DFT results

Formula & Space group & Method & Remark & Result & experiment \\
\hline
rhombohedral Fe₂Co₃ & R3̄m & r²SCAN & - & optical reflectivity R at 450 nm 50 %; optical reflectivity R at 550 nm 47 %; optical reflectivity R at 633 nm 51 %; optical reflectivity R at 650 nm 52 % & - \\
monoclinic Cs₂Cu₂F₇ & C2/m & r²SCAN & - & avg. Bader charge (Cs) 0.94 e; avg. Bader charge (Cu) 1.50 e; avg. Bader charge (F) -0.69 e & - \\
KGdZnSe3 & Cmcm & r2SCAN+rVV10 & - & minimum Zn–Se interatomic distance 2.42 angstrom; minimum Gd–Se interatomic distance 2.88 angstrom; minimum K–Se interatomic distance 3.31 angstrom & - \\
orthorhombic Ba₄Pt₃Ag & Pmm2 & r²SCAN & - & mean Ba Bader volume 28.3 Å^3; mean Pt Bader volume 34.2 Å^3; mean Ag Bader volume 31.6 Å^3 & - \\
rhombohedral RbPbCl₃ & R3̄ & r2SCAN+rVV10 & - & hole effective mass m_h* in the (001) plane 6.1 m_0; m*_h,∥c 4.8 m_0 & - \\
orthorhombic Cs₂O₂ & Immm & r2SCAN+rVV10 & - & energy above the convex hull 0.0 meV atom⁻¹; energy of cohesion 3.04 eV/atom; theoretical density 4.86 g/cm³ & density 4.74 g/cm³ (powder, X-ray density) \\
MnPtGa & P-62m & r²SCAN & - & ⟨ε_2^inter⟩ (800–2500 nm) 38 & - \\
tetragonal CaIrSi & P4/nmm & r²SCAN & - & zz component of the Ca electric-field-gradient tensor in its principal axis system -1.14 ×10²¹ V/m²; (V_xx − V_yy)/V_zz at the Ca site 0.00; magnitude of the Ca quadrupole coupling constant 1.12 MHz; position of the highest-frequency peak in the calcium NQR spectrum 0.240 MHz; zz component of the Si electric-field-gradient tensor in its principal axis system -0.49 ×10²¹ V/m²; (V_xx − V_yy)/V_zz at the Si site 0.00 & - \\
tetragonal Y₂MoSiO₈ & I4̄ & r²SCAN & - & pressure derivative of the band gap 17.1 meV/GPa; calculated change in band gap per unit volumetric strain -2.77 eV; calculated direct band gap deformation potential ∂E_g,dir/∂ln V -3.51 eV; modulus of hydrostatic compression 162 GPa & - \\
La2MgPd3Ge4 & P-4m2 & r²SCAN & - & zz component of the La electric-field-gradient tensor in its principal axis system 6.38 ×10²¹ V/m²; (V_xx − V_yy)/V_zz at the La site 0.06; magnitude of the La quadrupole coupling constant 31.8 MHz; position of the highest-frequency peak in the lanthanum NQR spectrum 6.81 MHz; zz component of the Mg electric-field-gradient tensor in its principal axis system -0.49 ×10²¹ V/m²; (V_xx − V_yy)/V_zz at the Mg site 0.00 & - \\
orthorhombic Sr₃Mn₂N₄ & Pnna & r2SCAN shifted to the HSE06 gap & - & calculated absorption edge offset above E_g 0.11 eV; threshold energy for direct absorption of 10 per micrometer 1.73 eV; direct absorption coefficient at 589 nm 20 per μm; ideal PCE at 0.5 μm absorber thickness (direct transitions only) 29.5 % & - \\
Sr4P3 & I-43d & r2SCAN+rVV10 & metallic, and in good metals electrons carry most of the heat & bulk/shear modulus ratio 1.84; v_l 4.53 km s⁻¹; shear wave velocity 2.54 km s⁻¹; Debye sound velocity v_D 2.83 km s⁻¹; Debye temp. 278 K; minimum lattice thermal conductivity 0.58 W m⁻¹ K⁻¹ & - \\
Sr2Ga3Si2 & C2/m & r²SCAN & - & formation energy -0.39 eV/atom & - \\
monoclinic Sr₈Ga₂Ge & C2/m & r²SCAN & - & magnitude of the Ge quadrupole coupling constant 18.4 MHz; position of the highest-frequency peak in the germanium NQR spectrum 3.07 MHz & - \\
Nd4MgIr & F-43m & r²SCAN & - & elastic constant C11 83.6 GPa; elastic constant C12 37.9 GPa; elastic constant C44 23.8 GPa & - \\
tetragonal HfPt₆Cu & P4/mmm & r²SCAN & - & Hf 5d projected DOS at the Fermi level (states/eV per Hf atom) 0.33; Pt 5d projected DOS at the Fermi level (states/eV per Pt atom) 0.91; Cu 3d projected DOS at the Fermi level (states/eV per Cu atom) 0.43 & - \\
orthorhombic V₆CrAl & Amm2 & r²SCAN & - & formation energy -0.06 eV/atom & - \\
MnThSe3 & Cmcm & r²SCAN & - & B_0 71 GPa & - \\
Ag2In4Ga & C2/m & r²SCAN & - & shear modulus μ 14.4 GPa; tensile modulus 39.7 GPa; Poisson's ratio ν 0.38; theoretical density 7.79 g/cm³; modulus of hydrostatic compression 53.9 GPa; universal anisotropy index A^U 0.88 & - \\
tetragonal V₆CN₂ & P4₂/mnm & r²SCAN & - & spontaneous magnetization 0.061 T; spin polarisation at the Fermi level 1 % & - \\
tetragonal CdZn₃Se₄ & P4̄m2 & HSE06 & - & calculated E_g^dir 2.11 eV; calculated E_g^SOC 1.97 eV; calculated direct band gap with SOC 1.97 eV & CdZn3Se4 (alloy, F-43m): band gap 2.46 eV (film, 15 K, photoluminescence) \\
rhombohedral Pd₁₂Cu₆Al & R3̄ & r²SCAN & - & formation energy -0.19 eV/atom & - \\
orthorhombic SrAu₃Sb & Cmcm & r2SCAN+rVV10 & - & N(E_F) 0.35 per eV per atom & - \\
orthorhombic Ba₂PrInSe₅ & Cmc2₁ & r2SCAN+rVV10 & - & avg. Bader charge (Ba) 1.46 e; avg. Bader charge (Pr) 1.86 e; avg. Bader charge (In) 1.09 e; avg. Bader charge (Se) -1.18 e & - \\
SrMgSnSe4 & Fdd2 & r2SCAN with spin–orbit coupling & - & r²SCAN energy gap with spin-orbit interaction 2.34 eV & SrMgSnSe4 (orthorhombic): band gap 1.8 eV \\
AgBiO3 & R-3 & r²SCAN & - & mean Ag Bader volume 18.4 Å^3; mean Bi Bader volume 13.6 Å^3; mean O Bader volume 13.9 Å^3 & - \\
orthorhombic CrFeAs₂ & Pnnm & r²SCAN & - & avg. Bader charge (Cr) 0.97 e; avg. Bader charge (Fe) 0.61 e; avg. Bader charge (As) -0.79 e & - \\
Na3Y3NpTe8 & R-3m & r2SCAN+rVV10 & - & energy above the convex hull 41 meV atom⁻¹; energy of cohesion 4.22 eV/atom; theoretical density 5.35 g/cm³; E_form (SOC) -1.453 eV/atom & - \\
AgCuSe & C2/m & r²SCAN & - & Im ε_inter at ħω = 3 eV 10; Im ε_inter at ħω = 5 eV 7.1 & - \\
hexagonal Y₂HfZn₆ & P6/mmm & r²SCAN & - & per-atom electron population of the occupied Y(4d) states 2.7; barycentre of the filled part of the Y 4d band referenced to the Fermi energy -2.01 eV; per-atom electron population of the occupied Hf(5d) states 3.6; barycentre of the filled part of the Hf 5d band referenced to the Fermi energy -1.78 eV; per-atom electron population of the occupied Zn(3d) states 9.9; barycentre of the filled part of the Zn 3d band referenced to the Fermi energy -7.28 eV & - \\
monoclinic BaCa₂Ag₂ & P2₁/m & r²SCAN & - & N(E_F) 0.70 per eV per atom & - \\
monoclinic Y₂Zr₃Ni₂ & C2/m & r²SCAN & - & shear modulus μ 30.2 GPa; tensile modulus 80.1 GPa; Poisson's ratio ν 0.33; theoretical density 6.19 g/cm³; modulus of hydrostatic compression 75.1 GPa; universal anisotropy index A^U 0.44 & - \\